Simulation summary

CuGaBr4 (space group P2/m); PET-OMAD-S+D3(BJ) (machine-learned potential) (remark: without LO-TO splitting); ω<sub>max</sub>(Γ): 227 cm^-1
rock-salt YAs, -2.25% uniaxial strain along [001]; rSCAN (remark: without LO-TO splitting); ω<sub>max</sub>(Γ): 207 cm^-1
YSc2N3 (space group P-3m1); GGA-PBE (remark: doubtful: the k-mesh, or the interpolation on it, may be too coarse; without LO-TO splitting); ω<sub>max</sub>(Γ): 600 cm^-1
TlInBi<sub>2</sub> (space group #123); PET-MAD-S 1.6 (machine-learned potential) (remark: without LO-TO splitting); ω<sub>max</sub>(Γ): 81 cm^-1
zinc-blende Sn<sub>0.5</sub>Ge<sub>0.5</sub>; PET-MAD-S 1.6 (machine-learned potential) (remark: without LO-TO splitting); ω<sub>max</sub>(Γ): 227 cm^-1
ordered NbS<sub>0.5</sub>Se<sub>1.5</sub> (space group #156); GFN1-xTB (tight binding) (remark: without LO-TO splitting); ω<sub>max</sub>(Γ): 317 cm^-1
MgCd<sub>2</sub>ZnSe<sub>4</sub> (space group #82); PET-OMAD-S+D3(BJ) (machine-learned potential) (remark: without LO-TO splitting); ω<sub>max</sub>(Γ): 303 cm^-1
Ge<sub>5</sub>Si (space group #156), +2% biaxial strain in the (0001) plane, other dimensions held; PET-MAD-S 1.6 (machine-learned potential) (remark: without LO-TO splitting); ω<sub>max</sub>(Γ): 378 cm^-1
anatase (TiO<sub>2</sub>), -1% biaxial strain in the (110) plane; GGA-PBEsol (remark: without LO-TO splitting); ω<sub>max</sub>(Γ): 628 cm^-1 [lab value: unstrained TiO2 (anatase, I41/amd): highest zone-centre phonon = 639 cm⁻¹ (powder, Raman)]
ordered K<sub>0.4</sub>Na<sub>0.6</sub>Br (space group #139), on the lattice of K2Na3Cl5; r²SCAN (remark: without LO-TO splitting); ω<sub>max</sub>(Γ): 242 cm^-1
BiCrO<sub>3</sub> (space group #155), -3% uniaxial strain along [0001], other dimensions held; GGA-PBEsol (remark: without LO-TO splitting); ω<sub>max</sub>(Γ): 624 cm^-1
Fe<sub>3</sub>Co<sub>2</sub> (space group #69); EAM (force field) (remark: without LO-TO splitting); ω<sub>max</sub>(Γ): 308 cm^-1
Ba3NSb (space group Pm-3m), on the lattice of Sr3NSb; MACE-MPA-0 (machine-learned potential) (remark: without LO-TO splitting); ω<sub>max</sub>(Γ): 163 cm^-1
CsGeFI2 (space group P4/mmm); GGA-PBEsol (remark: without LO-TO splitting); ω<sub>max</sub>(Γ): 132 cm^-1
ordered Ge<sub>0.5</sub>Si<sub>0.5</sub>O<sub>2</sub> (space group #65), +1% uniaxial strain along [100]; GGA-PBE (remark: without LO-TO splitting); ω<sub>max</sub>(Γ): 838 cm^-1
zinc-blende GaAs, +3% biaxial strain in the (001) plane; SevenNet-0 (machine-learned potential) (remark: without LO-TO splitting); ω<sub>max</sub>(Γ): 213 cm^-1 [lab value: unstrained GaAs (F-43m): highest zone-centre phonon = 267.5 cm⁻¹ (zone-centre TO phonon)]